DFT (PBE) gives LaGdO2Se (P3m1) an enthalpy of formation of -3.09 eV/atom.

PET-OMAD-S (machine-learned potential) predicts that Mg2STe (P4/mmm) has a V/N of 21.8 A^3/atom.

r2SCAN meta-GGA gives CdSnZnO3 (P4mm) a hole effective mass mh* harmonically averaged over directions of 0.844 mₑ.

r²SCAN+D3(BJ) predicts that In2PAs (P-4m2) (remark: doubtful: it includes the strain energy of another functional's geometry) has an enthalpy of formation of -0.36 eV/atom.

SevenNet-0+D3(BJ) (machine-learned potential) gives ZnIn2Se4 (C2) a V/N of 26.8 A^3/atom. Measurements on ZnIn2Se4 (I-4) find a volume of 26.60 Å³/atom (diffraction).

DFT (PBEsol) predicts that SnPb6Ge7 (C2) has a ρ_calc of 7.117 g/cm3, a ⟨dNN⟩ of 2.709 Å, an a of 14.09 Å, a b of 6.289 Å, a c lattice constant of 9.951 Å and a lattice angle β of the conventional cell of 98.19 deg.

MACE-MPA-0 (machine-learned potential) predicts that FeNiS4 (P2/m) (+1% uniaxial strain along [100]) has a V/N of 14.1 A^3/atom.

DFT (PBE) gives PtSi (Pm-3m) a V/N of 14.6 A^3/atom. Measurements on PtSi (Pnma) find a volume of 14.95 Å³/atom (diffraction).

PBE+D3 gives B4P3N (P-43m) a calculated lowest direct bandgap of 0.592 eV.

DFT-LDA gives δ-WN (P-6m2) (-1.5% biaxial strain in the (0001) plane) a density of electronic states g(E) within roughly 0.2 eV on either side of the Fermi level of 0.479 states/eV per atom, an average electron speed at the Fermi level of 7.533 10⁵ m/s, a strain energy per atom of 9.189 meV/atom and an avg. in-plane stress (+ = tension) of -10.35 GPa.

DFT (PBEsol) gives ZrMoN2 (P-6m2) a V/N of 12.6 A^3/atom.

DFT-LDA predicts that rutile SnO2 (P42/mnm) (-1.5% uniaxial strain along [001]) has a V/N of 11.7 A^3/atom. As measured, unstrained SnO2 (P42/mnm) has a volume of 11.92 Å³/atom (diffraction).

DFT (PBEsol) predicts that Mo6PtAl (Pm-3) has a V/N of 15.1 A^3/atom.

LAK predicts that a sheet of B2PN (-1.6% uniaxial strain along a shortest lattice vector) (remark: doubtful: the differences between the cells may be largely numerical noise or rounding) has an electron effective mass of 0.41 mₑ.

vdW-DF-cx gives LiLa4CuO8 (Cmmm) a V/N of 13.0 A^3/atom. Experimentally, it has a volume of 12.96 Å³/atom (diffraction).

PET-MAD-S 1.6 (machine-learned potential) gives LaB6 (Pm-3m) a V/N of 10.4 A^3/atom. When it is measured, the volume is 10.26 Å³/atom (diffraction).

DFT (PBE) gives orthorhombic LaGaO3 a calculated band-gap energy of 3.30 eV. As measured, it has a band gap of 4.4 eV.

GW (G0W0@LDA) gives PbTiO3 (Pm-3m) (on the lattice of PbZrO3) a calculated band-gap energy of 2.47 eV.

DFT (PBE) predicts that AlSb (remark: without LO-TO splitting) has a highest Γ-point phonon frequency of 304 cm-1. When it is measured, the highest zone-centre phonon is 319 cm⁻¹ (infrared reststrahlen reflectivity).

WC gives a sheet of MoSSe a calculated lowest direct bandgap of 1.655 eV.

rSCAN gives romarchite (SnO) (+1.6% biaxial strain in the (001) plane, other dimensions held) a calculated lowest direct bandgap of 2.221 eV. Experiment gives unstrained SnO (P4/nmm) a smallest direct gap of 2.5 eV.

DFT-LDA predicts that Ti2Fe4SnC (P4/mmm) has an a of 3.937 Å, a c lattice constant of 5.735 Å, a ρ_calc of 8.405 g/cm3, a ⟨dNN⟩ of 2.394 Å, a distance from iron to the closest atom in its first coordination shell of 2.351 Å and a first-shell Fe bond distance (max.) of 2.784 Å.

PET-OMAD-S (machine-learned potential) gives antiperovskite Cr3GaN (Pm-3m) (+1.5% uniaxial strain along [111]) a strain energy per atom of 1.815 meV/atom and a uniaxial stress (tension positive) of 3.647 GPa.

DFT (PBE) gives InAu2Sb (P-6m2) an enthalpy of formation of -0.16 eV/atom.

r2SCAN meta-GGA gives ScAl3C3 (P63/mmc) (+0.75% biaxial strain in the (0001) plane) a strain energy per atom of 1.823 meV/atom and an avg. in-plane stress (+ = tension) of 3.430 GPa.

rigid-ion Morse (force field) predicts that SrBaZr2O6 (Fm-3m) (remark: doubtful) has an energy relative to the ordered Amm2 structure of 1.758 meV/atom.

DFT (PBE) gives InGa3AlSb5 (Imm2) (-2.4% biaxial strain in the (001) plane) a V/N of 30.5 A^3/atom.

DFT (PBEsol) predicts that zinc-blende SiGe (F-43m) has a calculated band-gap energy of 0.47 eV. Experimentally, Si0.5Ge0.5 (alloy, amorphous) has an optical gap of 1.45 eV (film, hydrogenated a-Si,Ge:H, about 50 at.% Ge, glow discharge, Tauc plot).

DFT-LDA gives GaB3N3As (Cm) a V/N of 11.6 A^3/atom.

DFT (PBEsol) gives Sc2TaVAl2As2 (Pm) (at 1.5 GPa) a V/N of 16.5 A^3/atom.

r²SCAN+rVV10 gives Cu2SiP2 (Pmmm) (at 20 GPa) a calculated band-gap energy of 0.00 eV.

WC predicts that Sc2InGaN4 (C2) (remark: doubtful: it includes the strain energy of another functional's geometry) has an enthalpy of formation of -0.98 eV/atom.